Computed values

spinel Mg2GeO4 by hybrid DFT (HSE06) -> density 4.395 g/cm³, mean distance to the nearest neighbour 1.860 Å, lattice constant a 8.242 Å, mean distance from Ge to its 4 nearest neighbours 1.778 Å [expt.: density = 4.38 g/cm³ (spinel), a = 8.225 Å (spinel)]
Sr2Sb2O2S3 (space group C2/m), Cl substituting for S (10-fold site), 1 in 9 by DFT (PBEsol) -> theoretical widest gap near the Fermi level 0.529 eV, theoretical gap between filled and empty levels 0.000 eV [expt.: undoped Sr2Sb2O2S3 (P21/c): band gap = 2.44 eV (powder, diffuse reflectance)]
BaNb2O6 (space group Pbam) by DFT (r2SCAN) -> lattice constant a 6.127 Å, lattice constant b 10.47 Å, lattice constant c 3.899 Å
In3Ga5Se5S3 (space group P3m1), As-on-Se substitution (AsSe) (site 5 of 5), 1/15 substitution by HSE06+D3(BJ) (remark: doubtful: the cell isn't fully relaxed) -> theoretical widest gap near the Fermi level 1.490 eV, theoretical gap between filled and empty levels 0.000 eV
Sc2MnTeO8 (space group Cmmm), Se-on-Te substitution (SeTe), 1/4 substitution by DFT (r2SCAN) -> substitution energy 2.83 eV
CaY2SnN (space group P4/mmm), neutral Y antisite on the Ca site (YCa), 30 atoms per supercell by hybrid DFT (HSE06) -> density of states within about 0.4 eV of the Fermi level 0.390 states/eV per atom
VSn2NbS8 (space group P2/m), Se substituting for S (site 2 of 4), 1 in 16 by PBEsol+DMFT -> largest lasting moment of a d shell in the paramagnet 1.794 μB, largest instantaneous moment of a d shell 2.302 μB
In2PSb (space group I-42d) by mBJ -> mean electron mass 0.06 electron masses